Calculated properties

Q: What does vdW-DF3-opt2 give for CsCl-type YIr?
A: The formation enthalpy is -0.84 eV atom⁻¹.
Measurements on YIr (Pm-3m) find a formation enthalpy of -132 kJ/mol (powder, direct synthesis calorimetry at 1473 K).

Task: estimate the PBE result for α-Sn (space group Fd-3m).
Answer: TO(Γ) frequency 172 cm-1 and longitudinal optical phonon frequency at the Γ point 172 cm-1
When Sn (Fd-3m) is measured, the zone-centre TO phonon is 197 cm⁻¹ (α, 300 K) and the zone-centre LO phonon is 197 cm⁻¹ (α, 300 K).

Q: What does PBEsol give for L12 ZrRh3?
A: The longitudinal velocity of sound is 6.04 km s⁻¹, the shear-wave speed is 3.36 km s⁻¹ and the Debye temp. is 450 K.
As measured, it has a Debye temperature of 436 K (calorimetric).

Q: What does HSE06 give for zinc-blende GaP (space group F-43m)?
A: The calculated Eg is 2.28 eV.
Measurements on it find a band gap of 2.26 eV (cubic, 300 K).